Simulation summary

| Formula | Space group | System | Method | Remark | Computed min. direct gap [eV] | measured |
|---|---|---|---|---|---|---|
| CsAuBr3 | #139 | on the lattice of CsAuI3 | DFT-PBE | - | 1.199 | unstrained CsAuBr3 (distorted perovskite, I4/mmm): optical gap = 1.6 eV (optical reflectivity) |
| Ga8P7As | R3 | +2% biaxial strain in the (0001) plane, other dimensions held | HSE06@PBE | doubtful: the gap is so narrow that the bands may be crossed or inverted | 0.120 | - |
| Sb2Se2Te | #166 | -1% uniaxial strain along [1-100] | r2SCAN+D3(BJ) | - | 0.307 | - |
| ordered PbS0.5Te0.5 | #123 | - | WC | doubtful: the gap is so narrow that the bands may be crossed or inverted | 0.042 | - |
| NaSr2AsCl2 | #187 | - | DFT-r2SCAN | - | 0.519 | - |
| ordered Ga0.4Al0.6P0.6As0.4 | #8 | -4.5% biaxial strain in the (100) plane, other dimensions held | PBE0@PBE | - | 2.914 | - |
| beta-Sn3N4 | P63/m | - | MS2 | - | 0.304 | Sn3N4 (γ, spinel, Fd-3m): band gap = 1.55 eV |
| Ga6AlP2As5 | #8 | +1% uniaxial strain along [100], other dimensions held | DFT-PBEsol | - | 0.590 | - |
| Sn2HfGeN4 | Cm | - | DFT-r2SCAN | - | 1.847 | - |
| defect chalcopyrite HgGa2S4 | I-4 | - | GW (G0W0@PBE) | - | 2.632 | smallest direct gap = 2.84 eV (thiogallate, 300 K, optical) |
| K2NiF4-type strontium orthostannate | #139 | +2% biaxial strain in the (001) plane | revPBE+D3(BJ) | - | 3.164 | unstrained Sr2SnO4 (Cmce): optical gap = 4.6 eV (roughly, at an unstated temperature, by optical absorption) |
| tantala (Ta2O5) | #139 | at 10 GPa | HSE06@PBE | - | 3.673 | Ta2O5 (Amm2) at ambient pressure: band gap = 4.0 eV (powder, diffuse reflectance) |